First-principles data

InNbTaC [P-6m2] by PET-MAD-S 1.6 (machine-learned potential) => shear modulus (Hill average) 70.32 GPa, Young's modulus (Hill average) 178.4 GPa, elastic constant C11 205.8 GPa, elastic constant C12 75.88 GPa, elastic constant C13 90.33 GPa, elastic constant C33 236.3 GPa
In4N3Sb [Pmm2] by DFT-LDA => volume 18.8 Å³ per atom
LaLiSTe [R-3m], +1.5% biaxial strain in the (10-10) plane, other dimensions held by HSE (remark: without LO-TO splitting) => highest zone-center phonon 300 cm⁻¹
ordered Sc0.2Ga0.4Al0.4N [R3m], under biaxial strain of -1% in the (0001) plane by HSE12 => lowest optical phonon at the zone centre (negative if imaginary) 62.20 cm⁻¹
InGaAl2P2Sb2 [P2] by GGA-PBEsol => lowest optical phonon at the zone centre (negative if imaginary) 51.87 cm⁻¹
Ca3PN3 [P4/mmm] by DFT-LDA => computed band gap 0.00 eV
PdSr2H4 [I4/mmm] by HSE => elastic constant C13 20.70 GPa, elastic constant C33 74.56 GPa, elastic constant C44 13.17 GPa, Poisson's ratio (Hill average) 0.274, longitudinal speed of sound in a polycrystal 3.830 km/s, transverse speed of sound in a polycrystal 2.137 km/s
SrCs2S2O8 [R-3m] by RS-DDH => computed band gap 9.51 eV
BiCuLi2S4 [I-42m] by DFT-LDA => density of states within about 0.4 eV of the Fermi level 0.389 states/eV per atom
Zn2CdSeS2 [Cc] by r²SCAN => highest zone-centre vibration of the computed cell 316.3 cm⁻¹, energy of mixing from CdZn2Se3 and CdZn2S3 in the Cc structure 4.506 meV/atom
zinc-blende MgSe [F-43m], +1.5% biaxial strain in the (111) plane by HSE => volume 26.7 Å³ per atom
Al2CuAsS2 [I-4m2], constrained to the CuAl2AsSe2 lattice by HSE (remark: without LO-TO splitting) => highest zone-center phonon 423 cm⁻¹
M'-type TaLuO4 by HSE => computed smallest direct gap 6.027 eV
Ag4PdPt [Pmmm] by SevenNet-0 (machine-learned potential) => formation energy -0.03 eV per atom
CdAgSr2 [Amm2] by r²SCAN => lowest optical phonon at the zone centre (negative if imaginary) 68.08 cm⁻¹
ZnKP [P63/mmc] by PET-OMat-S+D3(BJ) (machine-learned potential) => volume 23.8 Å³ per atom; vs experimental value: volume = 24.48 Å³/atom (diffraction)
MoN2 [P63/mmc], under uniaxial strain of +2.4% in the [1-100] direction, other dimensions fixed by r²SCAN => computed smallest direct gap 1.201 eV
wurtz-stannite Cu2MgSiSe4, under uniaxial strain of +1.2% in the [010] direction by DFT-LDA => energy relative to the unstrained cell 0.676 meV/atom, uniaxial stress, positive in tension 0.855 GPa
MgLa2SiO6 [I4/m] by GGA-PBEsol => lowest optical phonon at the zone centre (negative if imaginary) -37.34 cm⁻¹, mean electronic relative permittivity 4.754, long-wavelength refractive index (mean over directions) 2.180, birefringence (extraordinary less ordinary index) 0.039
ordered CuIn0.5Ga0.5SeS [Fmm2] by GGA-PBEsol => transverse speed of sound in a polycrystal 2.319 km/s, elastic Debye temperature 280.5 K
α-PbO2-type GeO2, under biaxial strain of +0.75% in the (001) plane by r²SCAN => lattice constant a 4.343 Å, lattice constant b 5.366 Å, lattice constant c 4.746 Å, density 6.284 g/cm³, mean distance to the nearest neighbour 1.873 Å, shortest distance from O to its first shell of neighbours 1.873 Å; vs experimental value: unstrained GeO2 (tetragonal, P42/mnm): density = 6.239 g/cm³ (298 K)
rhombohedral BaBiO3 [R-3], -1.6% uniaxial strain along [0001] by HSE => volume 16.3 Å³ per atom; vs experimental value: unstrained BaBiO3 (R-3): volume = 16.58 Å³/atom (diffraction)
Ta2SrO6 [C2/m], +2.4% shear deformation between [100] and [010] by r²SCAN => static dielectric constant 12.2; vs experimental value: unstrained Ta2SrO6 (phase not stated): static permittivity = 110
Y2Ga2AlN5 [R3m] by r²SCAN => density 4.989 g/cm³, mean distance to the nearest neighbour 1.989 Å, lattice constant a 3.364 Å, lattice constant c 42.21 Å, mean distance from the Y site to its 4 nearest neighbours 2.197 Å